Calculated properties

K$_5$AgSe$_3$ [P$\bar{6}$2m, hexagonal] (+1.5% equibiaxial strain in (0001), other strain components zero) was studied in HSE06@PBE, where its calculated E$_g$ equals 1.87 eV.
Within PW91, Pd$_2$AlSi$_2$ [P$\bar{3}$m1, trigonal] is found to have a calculated E$_g$ of 0.00 eV.
Within GW (G0W0@PBE), ordered K$_{0.5}$Na$_{0.5}$HO [Pm, monoclinic] is found to have a calculated E$_g$ of 5.66 eV.
Al6Sb5As [Pm] (+3% uniaxial strain along [100], other dimensions held) was studied in DFT-LDA, where its calculated E$_g$ equals 0.54 eV.
Li7TaO6 [R3] (+3% uniaxial strain along [0001]) was studied in HSE06@PBE, where its calculated E$_g$ equals 6.49 eV.
HfPtSi$_2$ [Pmmm, orthorhombic] (in the unit cell of TiPtSi$_2$) was studied in PBE+SOC, where its calculated E$_g$ equals 0.00 eV.
ZnSnO$_2$ [P4mm, tetragonal] was studied in r²SCAN+D3(BJ), where its calculated E$_g$ equals 1.72 eV.
Within PBEsol+D3(BJ), ordered InAs$_{0.5}$Sb$_{0.5}$ [P$\bar{4}$m2, tetragonal] (-1.5% biaxial strain parallel to (100)) is found to have a calculated E$_g$ of 0.00 eV. Measurements on InAs0.5Sb0.5 (alloy, zinc blende, F-43m) find a band gap of 0.11 eV (film, 5 K, magneto-infrared transmission).
Within DFT (PBE), Ge$_2$SiN$_4$ [Cc, monoclinic] (P = 8 GPa) is found to have a calculated E$_g$ of 3.05 eV.
ordered AgTa$_{0.5}$Nb$_{0.5}$O$_3$ [R3, rhombohedral] (+4.5% equibiaxial strain in (0001), other strain components zero) was studied in HSE06@PBE, where its calculated E$_g$ equals 3.69 eV.
Within HSE06 hybrid DFT, Sr$_2$GaBiO$_6$ [Fm$\bar{3}$m, cubic] is found to have a calculated E$_g$ of 0.84 eV.
Within vdW-DF-cx, ordered W$_{0.5}$Mo$_{0.5}$O$_3$ [P4/n, tetragonal] (-2.25% [100] uniaxial strain) is found to have a calculated E$_g$ of 0.77 eV.